| Crystal | Space group | Case | Method | Remark | Result | measured |
|---|---|---|---|---|---|---|
| MgGaInO4 | No. 160 | under biaxial strain of +1.6% in the (0001) plane | r2SCAN | - | energy relative to the unstrained structure 5.105 meV atom⁻¹; average in-plane normal stress (+ tensile, − compressive) 4.455 GPa | - |
| ordered In0.25Al0.75P0.75As0.25 | No. 156 | in the unit cell of GaAl3P3As | GFN1-xTB (tight binding) | - | bulk elastic modulus 82 GPa | - |
| ordered Si0.5Sn0.25Ge0.25 | No. 12 | - | PBEsol | doubtful: a label or description may not fit the structure that was computed | electronic density of states near the Fermi level (within about 0.2 eV) 0.479 states/eV per atom | - |
| SrCa2Pt9 | R-3m | - | MACE-MPA-0 (machine-learned potential) | - | bulk elastic modulus 138 GPa | - |
| S2As2O9 | No. 14 | under 1.5 GPa | optB88-vdW | doubtful | directionally averaged hole effective mass (harmonic mean) 2.507 m_e | - |
| Mn4FeAl5 | P4/mmm | - | PBEsol | - | magnetization M 0.86 μB/atom | - |
| Be5Cd2S7 | No. 160 | - | PET-OMat-S (machine-learned potential) | - | formation energy per atom -0.83 eV per atom | - |
| Rb2AsSiH | No. 11 | - | PBEsol | - | bulk elastic modulus 23 GPa | - |
| V2Te | No. 12 | - | PET-OMat-S (machine-learned potential) | without LO-TO splitting | maximum zone-center phonon frequency (no LO-TO splitting) 303 1/cm | - |
| C12H8AgN5O3 | C2 | at 1 GPa | HISS | doubtful | directionally averaged hole effective mass (harmonic mean) 4.434 m_e | - |
| ZnPb2S3 | No. 71 | - | PET-OMat-S (machine-learned potential) | - | frequency of the lowest Γ-point optical mode (negative values denote imaginary frequencies) -126.2 1/cm | - |
| Ba2Sc2O5 | C2/m | - | rigid-ion Morse (force field) | - | atomic volume 16.7 A^3/atom | - |
| ordered Ba2.5Sr0.5LaIn4 | No. 139 | under biaxial strain of -1% in the (100) plane | PBEsol | - | atomic volume 33.6 A^3/atom | - |
| Cd5HgS4Te2 | No. 156 | - | PBEsol | - | C44 12.37 GPa; polycrystalline Poisson's ratio ν (Hill average) 0.371; longitudinal wave velocity of the polycrystalline aggregate 3.543 km s⁻¹; transverse sound velocity v_t of the polycrystalline aggregate 1.602 km s⁻¹; θ_D from the mean sound velocity 177.5 K | - |
| Sn2Ge5Se3Te4 | No. 8 | under biaxial strain of +1% in the (100) plane | PBEsol | - | atomic volume 27.0 A^3/atom | - |
| ZrSrPI | No. 160 | - | MACE-MPA-0 (machine-learned potential) | - | atomic volume 27.2 A^3/atom | - |
| Ti2WV3C6 | No. 12 | - | SevenNet-0 (machine-learned potential) | without LO-TO splitting | maximum zone-center phonon frequency (no LO-TO splitting) 687 1/cm | - |
| Zn10NiMg | No. 44 | - | PET-OMat-S (machine-learned potential) | - | bulk elastic modulus 79 GPa | - |
| Ti8NiCu3 | P4/mmm | - | r2SCAN+rVV10 | - | atomic volume 14.9 A^3/atom | - |
| ordered Hf0.5Zr0.5S0.5Te0.5Se | No. 6 | - | rev-vdW-DF2 | - | electronic density of states near the Fermi level (within about 0.2 eV) 0.139 states/eV per atom | - |
| Tl2O | - | two-dimensional structure | PBEsol | - | ionization potential 4.86 eV | - |
| Ir10TiTa | No. 47 | - | WC | - | electronic density of states near the Fermi level (within about 0.4 eV) 0.765 states/eV per atom | - |
| GaAgCu4 | No. 65 | - | PBEsol | - | frequency of the lowest Γ-point optical mode (negative values denote imaginary frequencies) -52.99 1/cm | - |
| ordered Cd0.5Zn0.5Se0.25Te0.75 | No. 115 | - | AM05 | doubtful: it includes the strain energy of another functional's geometry | formation energy per atom -0.35 eV per atom | - |
| face-centered cubic Ar | - | - | HISS | - | theoretical energy band gap 11.06 eV | band gap 14.16 eV (limit of the j=3/2 exciton series) |
| CuNaC2 | No. 123 | - | RPA@r2SCAN | - | formation energy per atom 0.22 eV per atom | - |
| GaFeCr2 | No. 216 | - | mBEEF | doubtful | formation energy per atom -0.01 eV per atom | - |
| Cs2AgBiBr6 | Fm-3m | +3% biaxial strain in the (111) plane, other dimensions held | HSE06@PBE | - | theoretical energy band gap 2.14 eV | unstrained Cs2AgBiBr6 (double perovskite, Fm-3m): band gap 1.95 eV |
| SO4 | C2/c | - | rev-vdW-DF2 | - | magnetization M 0.40 μB/atom | - |
| SnPdF6 | No. 166 | - | r2SCANh | - | atomic volume 12.9 A^3/atom | - |
| Sn6Ru4Y | No. 121 | - | revTPSS | doubtful: it includes the strain energy of another functional's geometry | formation energy per atom -0.41 eV per atom | - |
| GaSe2 | P1 | - | r2SCAN | - | theoretical energy band gap 0.99 eV | - |